{"compound": "Sc4WMn5 intermetallic", "space_group": "P4/mmm", "system": "spins ferromagnetic", "method": "PBEsol", "unit cell dimension a [Å]": 3.050, "lattice constant c [Å]": 16.14, "crystal density [g cm⁻³]": 7.061, "mean distance to the closest neighbouring atom [Å]": 2.674}
{"compound": "GaAl7N2As6", "space_group": "Pm", "method": "LDA", "near-Fermi-level density of states (DOS, window half-width ≈ 0.4 eV) [states/eV per atom]": 0.104}
{"compound": "MoRu2Ni intermetallic", "space_group": "P4/mmm", "system": "+1.6% uniaxial strain along [100], other dimensions held", "method": "PBEsol", "near-Fermi-level density of states (DOS, window half-width ≈ 0.2 eV) [states/eV per atom]": 0.713, "average vF [10⁵ m/s]": 4.350, "strain energy [meV atom⁻¹]": 4.504, "σ (uniaxial, tension positive) [GPa]": 7.189}
{"compound": "MoCo2Al intermetallic", "space_group": "Fm-3m", "system": "spins up-down-up-down", "method": "PBEsol", "mean distance to the closest neighbouring atom [Å]": 2.518}
{"compound": "Zr2PdMn3Al2 intermetallic", "space_group": "P3m1", "system": "+1.6% biaxial strain in the (10-10) plane", "method": "SevenNet-0 (machine-learned potential)", "strain energy [meV atom⁻¹]": 4.261, "⟨σ∥⟩ (tension positive) [GPa]": 2.504}
{"compound": "Ta2ReS2Se4", "space_group": "P3m1", "method": "TPSS", "near-Fermi-level density of states (DOS, window half-width ≈ 0.2 eV) [states/eV per atom]": 0.706}
{"compound": "titanium tantalum vanadium carbide Ti2TaV3C4", "space_group": "P-3m1", "system": "at 4 GPa", "method": "HSE06", "calculated electronic band gap [eV]": 0.00}
{"compound": "silver thallium oxide AgTlO2", "space_group": "R-3m", "method": "SevenNet-0 (machine-learned potential)", "Hill-averaged shear modulus GH [GPa]": 15.51, "Hill Young's modulus EH [GPa]": 43.78, "C11 [GPa]": 104.6, "C12 [GPa]": 57.56, "C13 [GPa]": 61.99, "C33 [GPa]": 200.3}
{"compound": "BiTeSe3", "space_group": "P21/m", "system": "at 0.5 GPa", "method": "r2SCAN", "V/N [Å³ per atom]": 31.6}
{"compound": "In7GaSe4S4", "space_group": "P3m1", "method": "vdW-DF", "calculated Eg^dir [eV]": 0.762}
{"compound": "Zr2TiCu3 intermetallic", "space_group": "P4/mmm", "method": "SevenNet-l3i5 (machine-learned potential)", "C44 [GPa]": 46.56, "Poisson's ratio (Voigt–Reuss–Hill average)": 0.386, "longitudinal wave speed cL in a polycrystal [km/s]": 4.791, "vt (polycrystal) [km/s]": 2.063, "Debye temperature (elastic) [K]": 272.1}
{"compound": "potassium cerium silver sulfide K2CeAg2S4", "space_group": "C2/m", "system": "-4.5% uniaxial strain along [001]", "method": "r2SCAN", "remark": "doubtful", "hole effective mass (harmonic mean over directions) [m₀]": 1.071}
{"compound": "zinc copper aluminum oxide ZnCuAl4O8", "space_group": "F-43m", "system": "at 8 GPa", "method": "PBEsol+SOC", "magnetic moment per atom [μB/atom]": 0.07}
{"compound": "AgSbTe2", "space_group": "Cmmm", "method": "SOGGA", "calculated electronic band gap [eV]": 0.00, "experiment": "AgSbTe2 (alloy, Fm-3m): band gap = 0.3 eV (optical reflectance)"}
{"compound": "Hg4SSeTe2", "space_group": "I-4", "system": "+2.4% biaxial strain in the (100) plane", "method": "PBEsol", "calculated electronic band gap [eV]": 0.00}
{"compound": "SeO3", "space_group": "Cmcm", "method": "r2SCAN+D3(BJ)", "conduction-band effective mass [m₀]": 0.68}
{"compound": "Mo2Re2S7Te", "space_group": "Pm", "method": "r2SCAN+rVV10", "near-Fermi-level density of states (DOS, window half-width ≈ 0.4 eV) [states/eV per atom]": 0.491}
{"compound": "TiFe2Al intermetallic", "space_group": "P4/mmm", "method": "PET-OMat-S (machine-learned potential)", "remark": "without LO-TO splitting", "maximum zone-center phonon frequency (no LO-TO splitting) [cm⁻¹]": 345}
{"compound": "Ti6NiAl", "space_group": "Pm-3", "system": "+1% biaxial strain in the (001) plane", "method": "HSE06", "calculated electronic band gap [eV]": 0.00}
{"compound": "O2IF", "space_group": "Cc", "method": "DD-RSH-CAM", "calculated electronic band gap [eV]": 5.91}
{"compound": "palladium selenide PdSe", "space_group": "P63/mmc", "method": "PBEsol", "crystal density [g cm⁻³]": 8.621, "mean distance to the closest neighbouring atom [Å]": 2.620, "unit cell dimension a [Å]": 3.826, "lattice constant c [Å]": 5.635, "average Se-site bond length (6 nearest neighbors) [Å]": 2.620, "experiment": "PdSe (P42/m): density = 7.8 g/cm³"}
{"compound": "NaPuCO5", "space_group": "P63/mmc", "method": "PBEsol", "unit cell dimension a [Å]": 5.016, "lattice constant c [Å]": 9.301, "crystal density [g cm⁻³]": 5.884, "mean distance to the closest neighbouring atom [Å]": 1.672, "min. Na–1NN distance [Å]": 2.828, "first-shell Na bond distance (max.) [Å]": 2.943}
{"compound": "Fe2Pd7 intermetallic", "space_group": "P-62m", "method": "PBEsol", "E_form [eV/atom]": -0.04}
{"compound": "Zr6RuSe", "space_group": "P-1", "method": "MACE-MPA-0 (machine-learned potential)", "lowest zone-center optical phonon frequency (negative if imaginary) [cm⁻¹]": -39.22}